With GGA-PBEsol, we obtain for orthorhombic erbium monosilicide (space group #63) a heat of formation of -0.90 eV atom⁻¹.

With HSEsol, we obtain for hexagonal Hg3AsS4Br (space group #186) a heat of formation of -0.31 eV atom⁻¹.

With RPBE, we obtain for B2 zirconium cobalt (space group #221) a heat of formation of -0.30 eV atom⁻¹. In the lab, ZrCo (Pm-3m) shows a formation enthalpy of -71.6 kJ/mol (298 K, direct synthesis calorimetry).

Calculations on Cr2N (space group P-31m) with B3LYP yield a heat of formation of -0.26 eV atom⁻¹. In experiments on Cr2N (P-31m), the formation enthalpy is -27.3 kcal/mol (298 K).

Calculations on Lu5Ge3 (space group P63/mcm) with BEEF-vdW, with its ensemble's spread yield a heat of formation of -0.74 eV atom⁻¹. As measured, Lu5Ge3 (P63/mcm) has a formation enthalpy of -745 kJ/mol (give or take 0.023, at 298 K).

Calculations on tetragonal vanadyl molybdate (space group #85) with vdW-DF2 yield a heat of formation of -2.48 eV atom⁻¹.

With GGA-PBE, we obtain for C14 ZrAl2 (space group P63/mmc) a heat of formation of -0.54 eV atom⁻¹. Experimentally, it has a formation enthalpy of -0.5079 eV/atom (298.15 K, value recommended from a review of earlier thermodynamic measurements).

With SCAN, we obtain for rhombohedral rhodium(III) oxide (space group #167) a heat of formation of -0.98 eV atom⁻¹. Measurements on Rh2O3 (phase not stated) find a formation enthalpy of -91.5 kcal/mol (298 K).

Calculations on C14 TiCr2 (space group P63/mmc) with AM05 yield a heat of formation of -0.09 eV atom⁻¹.

Calculations on K3Mo10O30 (space group C2/m) with RPBE yield a heat of formation of -1.90 eV atom⁻¹.

Calculations on austenitic Ni2MnGa with vdW-DF2 yield a heat of formation of -0.17 eV atom⁻¹. As measured, Ni2MnGa (Fm-3m) has a formation enthalpy of -119.2 kJ/mol, or -0.3089 eV/atom (298 K, direct reaction calorimetry).

Calculations on CrC6O6 (space group Pnma) with r²SCAN+D3 (remark: D3 may have made this false) yield a heat of formation of -0.77 eV atom⁻¹.

With RPBE, we obtain for tetragonal yttrium tetraboride (space group #127) a heat of formation of -0.58 eV atom⁻¹. In the lab, it shows a formation enthalpy of -261.7 kJ/mol (UB4 type, 298 K, reaction calorimetry with Pt).

Calculations on orthorhombic barium carbonate (space group #62) with HSE06+D3 yield a heat of formation of -2.44 eV atom⁻¹. In the lab, it shows a formation enthalpy of -1216.3 kJ/mol (witherite, 298 K).

With r²SCAN+rVV10, corrected for spin-orbit coupling, we obtain for orthorhombic Na2ZnSn2S6 (space group #43) a heat of formation of -0.85 eV atom⁻¹.

Calculations on YbTe (space group Fm-3m) with r²SCAN+rVV10, corrected for spin-orbit coupling yield a heat of formation of -1.80 eV atom⁻¹.

Calculations on cubic NdPt2 (space group #227) with rVV10 yield a heat of formation of -1.03 eV atom⁻¹. Experimentally, it has a formation enthalpy of -293.8 kJ/mol (powder, direct synthesis calorimetry).

With MS2, we obtain for beta-NbPt3 a heat of formation of -0.71 eV atom⁻¹.

Calculations on orthorhombic BaY2ZnO5 (space group #62) with HSE yield a heat of formation of -2.99 eV atom⁻¹.

Calculations on monoclinic Na7Co2O6 (space group #15) with vdW-DF-cx yield a heat of formation of -1.29 eV atom⁻¹.

Calculations on monoclinic tin niobate (space group #15) with HSEsol yield a heat of formation of -2.50 eV atom⁻¹.

Calculations on antifluorite diberyllium boride with HSE yield a heat of formation of 0.09 eV atom⁻¹. In the lab, it shows a formation enthalpy of -16.7 kcal/mol (298 K).

Calculations on cubic lanthanum oxide (space group #206) with HSE06+D3 yield a heat of formation of -3.59 eV atom⁻¹. In the lab, La2O3 (P-3m1) shows a formation enthalpy of -1790 kJ/mol (298 K, thermochemical tables).

With r²SCAN+rVV10, we obtain for LiCu3TiS4 (space group P-43m) a heat of formation of -0.96 eV atom⁻¹.

Calculations on orthorhombic Sr4V2O4(Se2O5)(SeO3)4 (space group #43) with GGA-PBEsol yield a heat of formation of -1.84 eV atom⁻¹.

With r²SCAN0, we obtain for orthorhombic Pd2Ga (space group #62) a heat of formation of -0.81 eV atom⁻¹. In experiments on it, the formation enthalpy is -0.6675 eV/atom (powder, direct synthesis calorimetry).

With vdW-DF-cx, we obtain for brucite Mg(OH)2 (space group P-3m1) a heat of formation of -1.78 eV atom⁻¹. As measured, it has a formation enthalpy of -924.66 kJ/mol (298 K).

With revPBE+D3, we obtain for szomolnokite (FeSO4·H2O) (remark: D3 may have made this false) a heat of formation of -1.15 eV atom⁻¹. Measurements on FeSO4·H2O (C2/c) find a formation enthalpy of -297.3 kcal/mol for FeSO4(H2O), or -1.432 eV/atom (szomolnokite).

Calculations on AlB2-type yttrium diboride with MS2 yield a heat of formation of -0.59 eV atom⁻¹.

With RPBE, we obtain for chalcopyrite CdSnAs2 (space group I-42d) a heat of formation of -0.12 eV atom⁻¹. Measurements on CdSnAs2 (I-42d) find a formation enthalpy of -60.7 kJ/mol.

Calculations on perovskite potassium copper fluoride (space group #140) with MS2 yield a heat of formation of -2.14 eV atom⁻¹.

With r²SCAN, we obtain for monoclinic NaLiHSiB3O8 (space group #14) a heat of formation of -2.51 eV atom⁻¹.